DFT results

With PBE0@PBE, we obtain for beta-tridymite silica [P6$_3$/mmc] a calculated E$_g$^dir of 7.937 eV. As measured, SiO2 (P42/mnm) has an optical gap of 8.75 eV (single crystal, 290 K, optical absorption threshold).
Calculations on Ca2Ge [Fm-3m] with HSE06 yield a calculated E$_g$^dir of 1.093 eV.
With PBE+D3(BJ), we obtain for BiSbSeTe$_2$ [P2$_1$/m] ((010) biaxial strain, ε = +0.8%) (remark: doubtful: the gap is so narrow that the bands may be crossed or inverted) a calculated E$_g$^dir of 0.312 eV.
With PBEsol, we obtain for Al$_5$BN$_6$ [R3] a calculated E$_g$^dir of 4.325 eV.
Calculations on Sc$_2$Ge$_2$O$_5$ [P$\bar{3}$m1] with HSEsol yield a calculated E$_g$^dir of 1.752 eV.
Calculations on CsBrF [I4/mmm] ((001) biaxial strain, ε = +1.5%) with HSE06@PBE yield a calculated E$_g$^dir of 3.946 eV.
With HSE06@PBE, we obtain for lithium hexafluoroantimonate (LiSbF$_6$) [R$\bar{3}$] a calculated E$_g$^dir of 7.507 eV.
With r2SCAN+rVV10, we obtain for GaYN$_2$ [P3m1] a calculated E$_g$^dir of 1.502 eV.
Calculations on orthorhombic InS [Pnnm] with GW (G₀W₀@PBEsol) yield a calculated E$_g$^dir of 2.182 eV. When InS (Pnnm) is measured, the smallest direct gap is 2.58 eV (orthorhombic, single crystal, 10 K, optical absorption).
Calculations on ordered Zr$_{0.5}$Ti$_{0.5}$Se$_2$ [P$\bar{4}$m2] with r2SCAN yield a calculated E$_g$^dir of 0.347 eV.
Calculations on BaPbSn$_2$O$_6$ [P4/mmm] with HSE06 yield a calculated E$_g$^dir of 3.596 eV.
Calculations on ordered SnSr$_{0.5}$Ca$_{0.5}$Ti$_2$O$_6$ [I4/mmm] with PBE0 yield a calculated E$_g$^dir of 3.212 eV.
Calculations on tin nitride (Sn$_3$N$_4$) [P31c] with HSE06@PBE yield a calculated E$_g$^dir of 1.182 eV. In the lab, Sn3N4 (γ, spinel, Fd-3m) shows a band gap of 1.55 eV.
With HSE06@PBE, we obtain for Pb$_3$Si$_3$N$_8$ [R3] a calculated E$_g$^dir of 1.361 eV.
With HSE06, we obtain for TiGe3O8 [C2/m] a calculated E$_g$^dir of 3.747 eV.
With GW (G₀W₀@PBE), we obtain for WO3 [P4/nmm] (+1% uniaxial strain along [110]) a calculated E$_g$^dir of 1.126 eV. As measured, unstrained WO3 (P21/c) has a smallest direct gap of 3.5 eV (direct optical gap, photoelectrochemical).
With HSE06@PBE, we obtain for ordered W$_{0.25}$Mo$_{0.75}$Te$_2$ [Pmm2] (uniaxial strain ∥ [001]: +2%) a calculated E$_g$^dir of 1.308 eV.
Calculations on KNbO3 [P4mm] with PBEsol yield a calculated E$_g$^dir of 2.412 eV.
Calculations on rock-salt sodium bromide [Fm$\bar{3}$m] (P = 2 GPa) with PBE yield a calculated E$_g$^dir of 4.306 eV. Experimentally, NaBr (NaCl structure, Fm-3m) at ambient pressure has a band gap of 7.5 eV (approximate value).
With GFN1-xTB (tight binding), we obtain for B$_4$N$_3$P [Cm] ((001) biaxial strain, ε = +0.75%) a calculated E$_g$^dir of 3.533 eV.
Calculations on GeBi$_2$Te$_4$ [R3m] with HSEsol (remark: doubtful: the step to a band edge, which was taken from another method's bands, may not hold here) yield a calculated E$_g$^dir of 0.454 eV. Experiment gives GeBi2Te4 (R-3m) a band gap of 0.18 eV.
Calculations on ordered Mg$_{0.5}$Zn$_{0.5}$O [R$\bar{3}$m] ((0001) biaxial strain, ε = -4.5%) with GW (G₀W₀@PBEsol) yield a calculated E$_g$^dir of 5.306 eV. When Mg0.5Zn0.5O (alloy, P63mc) is measured, the band gap is 4.5 eV (film).
Calculations on ordered Sn$_{0.5}$Ge$_{1.5}$SiN$_4$ [Pm] (uniaxial strain ∥ [100]: -1%) with PBE yield a calculated E$_g$^dir of 2.247 eV.
Calculations on Mg2AsCl [R3m] (+2.25% uniaxial strain along [0001], other dimensions held) with HSEsol yield a calculated E$_g$^dir of 0.542 eV.
With HSE06, we obtain for ScAl$_3$C$_3$ [P6$_3$/mmc] a calculated E$_g$^dir of 2.322 eV.
With GW (G₀W₀@PBE), we obtain for SnSSe [P$\bar{3}$m1] a calculated E$_g$^dir of 1.711 eV.
Calculations on double perovskite barium yttrium tantalate [Fm$\bar{3}$m] with WC yield a calculated E$_g$^dir of 3.378 eV. In experiments on it, the band gap is 4.6 eV (powder, diffuse reflectance).
With revPBE, we obtain for ordered GaP$_{0.25}$As$_{0.75}$ [Pmm2] a calculated E$_g$^dir of 0.585 eV. In the lab, GaP0.25As0.75 (alloy, F-43m) shows a band gap of 1.72 eV (film, photoluminescence).
With HSE06@PBE, we obtain for Na$_2$ZnBr$_4$ [Pnma] ((001)-plane biaxial strain: -2.25%, cell clamped out of plane) a calculated E$_g$^dir of 5.029 eV.
With r2SCAN, we obtain for rosiaite-type lead metaantimonate ((10$\bar{1}$0)-plane biaxial strain: +2.4%, cell clamped out of plane) a calculated E$_g$^dir of 2.946 eV.
With SCAN, we obtain for ordered In$_{0.5}$Al$_{0.5}$Sb [R3m] ((0001) biaxial strain, ε = +0.75%) a calculated E$_g$^dir of 0.538 eV.
Calculations on rock-salt CdS [Fm-3m] with GLLB-SC yield a calculated E$_g$^dir of 2.618 eV. In experiments on CdS (wurtzite, P63mc), the band gap is 2.42 eV (at Γ).